With HSE06@PBE, we obtain for W2SSe3 (Pmm2) a theoretical band gap of 1.3 eV. With PBE, we obtain for MgCdSn2O4 (P3m1) a density of states within about 0.4 eV of the Fermi level of 0.173 states/eV per atom. Calculations on RbCoNb2O7 (P2/c) with PBE+U yield a largest spin moment on one atom of 0.000 μB. Calculations on Ge5Si9 (R3m) with PBEsol yield a shear modulus (Hill average) of 58.10 GPa, a Young's modulus (Hill average) of 141.9 GPa, an elastic constant C11 of 170.3 GPa, an elastic constant C12 of 47.28 GPa and an elastic constant C13 of 37.48 GPa. With GW (G0W0@LDA), we obtain for antifluorite potassium telluride (at 4 GPa) a theoretical smallest direct gap of 4.157 eV. With LDA, we obtain for a free-standing 2D crystal of aluminum monoselenide (-0.75% uniaxial strain along a shortest lattice vector) a theoretical smallest direct gap of 2.789 eV. With PBE, we obtain for Sc3InN4 (R-3m) a volume of 12 Å³ per atom. With PBEsol, we obtain for Mn3PtN (P-4m2) (-3.6% biaxial strain in the (001) plane, other dimensions held) a magnetic moment of 0.0 μB per atom. In experiments on unstrained Fe2TiO5 (Cmcm), the volume is 11.32 Å³/atom (diffraction). With rigid-ion Morse (force field), we obtain for Fe2TiO5 (Cmcm) (-1.5% biaxial strain in the (100) plane) a volume of 11 Å³ per atom. Calculations on SiNiGe (P63/mmc) with r²SCAN yield a formation energy of 0.5 eV per atom. Measurements on MgB2 (P6/mmm) find a Debye temperature of 1050 K (fitted between 20 and 50 K, from the heat capacity's T³ term, on a powder). With LDA, we obtain for AlB2-type magnesium diboride an elastic Debye temperature of 1076 K. With PBE+D4, we obtain for GaAl5As6 (Pmm2) (+3% biaxial strain in the (001) plane) a theoretical band gap of 1.0 eV.